{"compound": "cubic Bi4Si3O12", "space_group": "#220", "method": "B3LYP", "isotropic shear modulus [GPa]": 50.4, "isotropic Young's modulus [GPa]": 114, "isotropic Poisson's ratio": 0.126, "elastic constant C11 [GPa]": 119, "elastic constant C12 [GPa]": 16.4, "elastic constant C13 [GPa]": 16.4}
{"compound": "alpha-Mg3Bi2", "lab value": "formation enthalpy -150 kJ/mol (298 K, thermochemical tables)", "method": "r2SCAN0", "formation energy [eV/atom]": -0.41}